With HSE06, we obtain for rhombohedral LuBi₃O₆ (R-3, No. 148) a calculated smallest direct band-gap energy Eg,dir of 3.68 eV, a density of 8.68 g/cm^3 and a signed distance to the hull of all other phases (positive above) of 66 meV per atom.

With RPBE, we obtain for the (012) surface of monoclinic CoNi₃Ge₄ (P2₁/m, No. 11) a RPBE molecular adsorption energy of H₂O of -0.08 eV.

With r2SCAN, we obtain for tetragonal La₁₅Ni₂₀P₂₀O₁₀F (I4, No. 79) (spin-restricted) a formation energy per atom of -1.73 eV atom⁻¹.

With r²SCAN+rVV10, we obtain for the v_Ag⁰ defect in orthorhombic pentafluorophenylsilver (Cmcm, No. 63) a M_tot(with vacancy) − M_tot(pristine) of 0.00 μB.

Calculations on CaIrO3-type magnesium metasilicate with r2SCAN yield a V/N of 8.1 A^3/atom. In experiments on MgSiO3 (Pbca), the volume is 10.39 Å³/atom (diffraction).

With r2SCAN, we obtain for the (131) surface of orthorhombic Hf₄NiN₂ (Cmcm, No. 63) (spin-restricted) a γ_surf of 2.19 J/m2.

Calculations on hexagonal SrSn₃O₄ (P-62c, No. 190) with HSE06 yield a calculated band-gap energy of 2.35 eV.

Calculations on triclinic NiAsO₃ (P1, No. 1) with r²SCAN+U yield a maximum local magnetic moment of 1.71 μB, a spontaneous magnetization of 0.00 T and an energy by which FM order is favored over the best competing order of -8 meV per magnetic atom.

Calculations on orthorhombic Sc₂TiO₅ (Cmc2₁, No. 36) with an optimally tuned hybrid (PBE-based) yield a calculated difference between the minimum direct gap and the fundamental gap with the optimally tuned hybrid functional of 0.04 eV, a tuned short-range Fock exchange fraction α of 25.0 % and a spread of the Wannier function used for tuning of 1.09 Å².

With PBEsol, we obtain for cubic Sc₄NiCd (F-43m, No. 216) (compare: elements) a GGA-PBEsol atomic volume of 20.13 A^3/atom, an energy of formation ΔEf (GGA-PBEsol) of -0.322 eV atom⁻¹ and a maximum local magnetic moment (PBEsol) of 0.00 μB.

Calculations on orthorhombic yttrium chromite (Pnma, No. 62) with r²SCAN+U yield an OH* binding free energy ΔG_OH of 0.35 eV, an overpotential for water oxidation to O₂ of 0.72 V, a free energy change from *OH to *O of 1.21 eV and an absolute deviation of the OH* → O* reaction free energy from 1.6 eV of 0.39 eV.

Calculations on YSb3Se6 (P21/m) with r2SCAN yield a density of 5.35 g/cm^3, a signed distance to the hull of all other phases (positive above) of 14 meV per atom and a cohesive energy of 3.44 eV atom⁻¹.